Q: What does OFR2 give for Tl3InCu2Cl4Br4 (Amm2) (remark: doubtful: it includes the strain energy of another functional's geometry)?
A: The ΔH_mix relative to Tl2CuCl2Br2 (I4/mmm) and In2CuCl2Br2 (I4/mmm) is -1.914 meV/atom.

Task: estimate the vdW-DF-C09 result for gallium incorporated on the indium sublattice (Ga_In) (site 1 of 3) in In6AlSb7 (I-4m2) (1 out of 12) (remark: doubtful: it includes the strain energy of another functional's geometry).
Answer: substitution energy -0.09 eV

Q: What does PBEsol+SOC give for the (101) surface of U2N2Te (I4/mmm) (7.3 Å film)?
A: The workfunction is 2.30 eV.

Q: What does BEEF-vdW give for ScNbO4 (Pnc2)?
A: The lowest photon energy hν with α ≥ 10 μm⁻¹ is 3.755 eV, the reflectivity at 589 nm is 18.45 %, the optical constant n at 589 nm is 2.506, the imaginary part of the refractive index at 589 nm is 0.000, the optical constant n at 193 nm is 1.740 and the imaginary part of the refractive index at 193 nm is 1.482.

Q: What does HSE03 give for a (11-20) film of PtFeO2 (about 8 Å thick (on the ordered crystal's own axes), with Co for the outermost Fe) (remark: doubtful: the cells may be in different spin or electronic states, so their differences needn't come from the stated change)?
A: The magnetization M is 0.48 μB per atom.

Q: What does DFT (PBEsol) give for a (101) film of BaCo2Si2 (about 11 Å thick (on the ordered crystal's own axes), with Ge for the outermost Si)?
A: The calculated energy band gap is 0.00 eV.

Task: estimate the CHGNet 0.3.0 (machine-learned potential) result for the V2O3 (001) surface (C2/m) (12.9 Å thick).
Answer: surface formation energy 0.56 J/m^2

Task: estimate the DFT (PBEsol) result for SrMgPd2 (R-3m).
Answer: volume 22.6 Å^3/atom

Q: What does HSEsol+SOC give for the Ag5F3Br2 (100) surface (C2/m) (20.6 Å thick)?
A: The electron affinity is 5.34 eV.

Task: estimate the PET-OMat-S+D3(BJ) (machine-learned potential) result for Hg3S2Se (P3m1).
Answer: formation energy -0.17 eV per atom

Task: estimate the HSE06+D3(BJ) result for antimony incorporated on the tungsten sublattice (Sb_W) (site 1 of 3) in NbW3Se7Te (P3m1) (1 out of 9).
Answer: density of electronic states g(E) within roughly 0.4 eV on either side of the Fermi level 0.250 states/eV per atom

Q: What does TASK give for the (010) surface of InAlTe3 (Cc) (6.4 Å film)?
A: The electron affinity is 3.91 eV.

Task: estimate the hybrid DFT (HSE06) result for a neutral hydrogen interstitial defect (H_i) in Sr2AgSn5 (I4mm) (pure-element reservoirs, 32-atom supercell) (remark: doubtful: it includes the strain energy of another functional's geometry).
Answer: formation energy E_f 0.17 eV

Task: estimate the vdW-DF-cx result for the full-Heusler TiMn2Al (110) surface (10.4 Å thick) (remark: doubtful: it includes the strain energy of another functional's geometry).
Answer: surface formation energy 2.72 J/m^2

Task: estimate the hybrid DFT (HSE06) result for Sb substituting for Se (site 1 of 2) in Cu3PS2Se2 (Pmn21) (1 in 8).
Answer: calculated maximum bandgap in the neighbourhood of the Fermi energy 0.484 eV, calculated energy of the lowest unoccupied state relative to the highest occupied state 0.484 eV, M_tot per cell 1 μ_B and maximum spin magnetic moment on a single atom 0.365 μ_B

Task: estimate the DFT (r2SCAN) result for Pd7Ag6 (R-3m).
Answer: density of electronic states g(E) within roughly 0.4 eV on either side of the Fermi level 0.567 states/eV per atom

Task: estimate the DFT (r2SCAN) result for Mg2GeO4 (Pbam).
Answer: volume 9.5 Å^3/atom
In the lab, Mg2GeO4 (Fd-3m) shows a volume of 10.01 Å³/atom (diffraction).

Q: What does DFT (PBEsol) give for Y4Fe4InGa (C2/m)?
A: The volume is 19.4 Å^3/atom.

Q: What does r2SCAN+D3(BJ)-ATM give for Cl substituting for Te in K2PtTe2 (C2/m) (1 in 14) (remark: doubtful: it includes the strain energy of another functional's geometry)?
A: The substitution energy is -0.06 eV.

Task: estimate the DFT (PBEsol) result for the Co2Pt2Ni7 (100) surface (C2/m) (11.4 Å thick).
Answer: density of electronic states g(E) within roughly 0.2 eV on either side of the Fermi level 1.350 states/eV per atom, spin polarization ratio near the Fermi energy -68.22 % and maximum spin magnetic moment on a single atom 1.969 μ_B

Task: estimate the DFT (PBEsol) result for the neutral sulfur self-interstitial (S_i) in Ti2S3 (P-31c) (40-atom supercell, Ti-rich conditions).
Answer: formation energy E_f 4.46 eV

Q: What does DFT (LDA) give for a neutral aluminum vacancy defect (Vac_Al) in AlBN2 (R3m) (supercell size: 64 atoms) (remark: doubtful: the run may have ended in a false, metastable or unconverged electronic or spin state)?
A: The calculated maximum bandgap in the neighbourhood of the Fermi energy is 2.575 eV and the calculated energy of the lowest unoccupied state relative to the highest occupied state is 0.000 eV.

Task: estimate the hybrid DFT (HSE06) result for Te substituting for Os in Li2NbOsO6 (R-3) (1 in 4) (remark: not the ground state).
Answer: M_tot per cell 8 μ_B and maximum spin magnetic moment on a single atom 1.288 μ_B

Task: estimate the DFT (r2SCAN) result for silicon incorporated on the antimony sublattice (Si_Sb) in BaRh2Sb (R-3m) (1 out of 8).
Answer: length of lattice vector a 4.476 Å, lattice parameter c 16.86 Å, ⟨d⟩ from the doped site to its 6 NNs 2.519 Å and volume change per atom -1.404 %